Computed values

DFT (PBEsol) predicts that Sr2ZrSnO6 (Fm-3m, No. 225) has a heat of formation of -2.86 eV per atom. PET-OMat-S (machine-learned potential) predicts that Ni3Pd (Fm-3m, No. 225) has a min. optical phonon freq. at Γ (imag. as negative) of 168.7 cm-1. PBE+D3(BJ) predicts that Ga6SeS5 (Cm, No. 8) (+2% isotropic strain within the (100) plane) has an energy difference ΔE with respect to the unstrained lattice of 3.319 meV atom⁻¹ and a mean in-plane stress (negative in compression) of 1.281 GPa. DFT-LDA gives WMoO5 (Amm2, No. 38) (+1.2% isotropic strain within the (001) plane) an atomic volume of 13.0 A^3/atom. DFT (PBE) gives Li2SrTa2O7 (I4/mmm, No. 139) (-1.2% isotropic strain within the (001) plane) a min. optical phonon freq. at Γ (imag. as negative) of 75.47 cm-1. PBE+U predicts that KFeAsO4 (P212121, No. 19) has an atomic volume of 16.7 A^3/atom. DFT (PBE) predicts that a two-dimensional (2D) nanosheet of gallium telluride (GaTe) (under an in-plane biaxial strain of +2%) has an electron affinity χ of 3.91 eV. LAK gives NiAs-type PtSb (P63/mmc, No. 194) (initial space group P63/mmc) a density of states within about 0.2 eV of the Fermi energy of 0.448 states/eV per atom and a mean Fermi speed of 7.897 10⁵ m/s. rev-vdW-DF2 predicts that Ga2TeSe (P3m1) has a min. optical phonon freq. at Γ (imag. as negative) of 22.20 cm-1. DFT-LDA predicts that Ga4AlP5 (R3m) has a unit-cell edge length a of 3.822 Å, a lattice parameter c of 46.81 Å, a mass per unit volume of 3.876 g/cc, a nearest-neighbor distance averaged over all atoms of 2.338 Å, a shortest bond length from Ga to its first coordination sphere of 2.335 Å and a longest Ga bond length in the first coordination shell of 2.342 Å. GW (G0W0 from PBEsol) gives beta-silicon carbide (+3% isotropic strain within the (001) plane) a calculated minimum direct band gap of 5.430 eV. As measured, unstrained SiC (cubic, F-43m) has a smallest direct gap of 6.0 eV (300 K). DFT (PBE) predicts that FeNiB2 (Pmc21, No. 26) has a heat of formation of -0.33 eV per atom. DFT (PBE) gives GeSi2O6 (C222) (at 4 GPa) a unit-cell edge length a of 5.147 Å, a b of 8.965 Å, a lattice parameter c of 5.694 Å, a mass per unit volume of 2.841 g/cc and a nearest-neighbor distance averaged over all atoms of 1.636 Å. SevenNet-l3i5 (machine-learned potential) predicts that Ca2HfSnO6 (Fm-3m, No. 225) has an atomic volume of 13.6 A^3/atom. r2SCAN meta-GGA predicts that ordered Si1.5Ge0.5C (P3m1, No. 156) has an atomic volume of 13.1 A^3/atom. r2SCAN meta-GGA predicts that BaCaTiO4 (I4mm, No. 107) has a hole effective mass (harmonic mean over directions) of 1.341 m_e. PET-OMAD-S (machine-learned potential) gives Rb2Pd3Se4 (Fddd, No. 70) a heat of formation of -0.71 eV per atom. DFT-LDA gives CoNi4Si10 (I4/mmm, No. 139) (-3% axial strain along [100] at fixed cross-section) (remark: doubtful) a density of states within about 0.4 eV of the Fermi energy of 0.227 states/eV per atom. DFT (PBEsol) gives a two-dimensional (2D) nanosheet of SnReS4 (remark: doubtful) a density of states within about 0.2 eV of the Fermi energy of 0.174 states/eV per atom. DFT (PBE) gives YLuO3 (P3m1, No. 156) a min. optical phonon freq. at Γ (imag. as negative) of 116.6 cm-1, an average high-frequency dielectric constant of 4.361, a directionally averaged long-wavelength refractive index of 2.088 and a birefringence (ne − no) of -0.043. PET-OMat-S (machine-learned potential) predicts that cubic indium phosphide (F-43m, No. 216) (uniaxially strained by -2% along [110]) has an atomic volume of 26.2 A^3/atom. Experiment gives unstrained InP (F-43m) a volume of 25.27 Å³/atom (diffraction). r2SCAN meta-GGA predicts that ordered Hf0.8Zr0.2N (R-3m, No. 166) ((010) plane strained biaxially by +3%, remaining dimensions unchanged) has a calculated E_gap of 0.00 eV. GFN1-xTB (tight binding) gives zinc-blende CuCl (F-43m) (-0.75% biaxial strain in the (110) plane) (remark: without LO-TO splitting) a highest optical phonon frequency at Γ of 221 cm-1. In the lab, unstrained CuCl (F-43m) shows a highest zone-centre phonon of 173 cm⁻¹ (single crystal, 80 K, Raman). r2SCAN meta-GGA predicts that zinc silicon nitride (ZnSiN2) (R3m, No. 160) (pressure: 5 GPa) has a unit-cell edge length a of 3.027 Å, a lattice parameter c of 15.41 Å, a mass per unit volume of 4.947 g/cc, a nearest-neighbor distance averaged over all atoms of 1.763 Å and a minimum distance from Zn to any other atom of 1.921 Å.